DFT results

Al₇Cu₁₆Ho₆ in Fm3̄m, #225 by r2SCAN -> principal plasma energy ratio ħω_p,mid/ħω_p,max 1, fraction of incident solar radiation absorbed by a flat surface 35 %, luminous transmittance in daylight (200 nm film) 0.00 %, plasmonic figure of merit −ε′/ε″ at 555 nm 0.38, spectral reflectance at 555 nm 55 %, ΔR between polarizations at 555 nm 0 points
Sn₂Mg₂As₃P in C2, #5, (101) surface by r2SCAN -> surface energy 0.72 J m⁻²
CsSmMnSe3 in Cmcm, (010) surface by r2SCAN (remark: 4f levels left out) -> ionization energy 3.05 eV
TaCuO₃ in C2/m, #12 by r2SCAN -> density ρ 7.07 g/cm3, decomposition energy (negative if stable) 42 meV/atom, E_coh 6.35 eV atom⁻¹
calcium fluoride in Fm3̄m, #225 by r2SCAN -> aa component of the lattice thermal conductivity tensor at 300 K (BTE with r2SCAN force constants) 10.93 W m-1 K-1, b-axis κ_l at T = 300 K obtained by solving the BTE with the r²SCAN functional 10.93 W m-1 K-1, phonon thermal conductivity along the c axis at 300 K from r2SCAN Boltzmann transport calculations 10.93 W m-1 K-1, mean free path above which phonons carry half of the heat at 300 K (Boltzmann transport, r²SCAN) 9.1 nm, κ_L (avg., isotopically pure, 300 K, r2SCAN-BTE) 10.99 W m-1 K-1, four-phonon scattering fraction for heat-carrying modes at 300 K from the Boltzmann transport equation with r2SCAN 12.2 %; vs experiment: thermal conductivity 9.71 W/(m K) (cubic, single crystal, 309 K), thermal conductivity 9.7 W/(m K) (295 K, two-strip method)
strontium magnesium tantalate in P3̄m1, #164 by MPB, on r2SCAN with the gap of HSE06 -> minimum center-to-center spacing of two waveguides at a wavelength of 633 nm 1135 nm
Ti₂HfC₃ in Immm, #71 by the Boltzmann equation for a metal (r2SCAN, scaled by Ziman's formula, with PBEsol's spin-orbit correction) -> ρ_ph(77 K) from Ziman's formula (r2SCAN, with any SOC correction) 0.75 micro-ohm cm
GaZnCuMn in Pmmm, #47 by r2SCAN -> maximum local magnetic moment 3.48 μB, μ_0M_s 0.00 T, magnitude of the spin polarisation of the Fermi-level density of states 0.00 %, min(E_non-FM) − E_FM -80 meV per magnetic atom
SrCaCd in P4/nmm by r2SCAN -> lowest principal value of ρ_e-ph at 300 K from r2SCAN with any correction for spin-orbit interaction 20.60 micro-ohm cm, density × phonon-limited electrical resistivity at 300 K 78.2 μΩ cm g/cm³
BeCu₂SiTe₄ in I4̄, #82, temperature: 300, bands: hse06, carriers: holes, doping: 19 by perturbation theory (r2SCAN) -> high-frequency dielectric constant used as input to AMSET 10.5
Ga₄Sr₃ in Immm, #71, (001) surface by r2SCAN -> surface energy 0.40 J m⁻²
RhBO₃ in R3̄c, #167 by r2SCAN -> atomic volume 9.0 A^3/atom
Ag₃SbTe₃ in R3̄, #148, temperature: 300, carriers: holes, doping: 19 by phonons at Γ and the response to a field (r2SCAN+rVV10) -> relative permittivity ε_r (static, AMSET input) 98.6, ħω_po 14 meV
TaCoTe₅ in Cmcm, #63 by r2SCAN+rVV10 -> magnetic moment per atom 0.00 μB/atom
Mo₂NbO₆ in P4₂/mnm, #136, (110) surface by r2SCAN -> surface energy 1.07 J m⁻²
AlZn₂CuTe₄ in I4̄2m, #121 by an optimally tuned hybrid (PBE-based) -> short-range HFX fraction α_SR (tuned) 34.1 %, WF spread Ω for the orbital used to tune the hybrid 3.34 Å²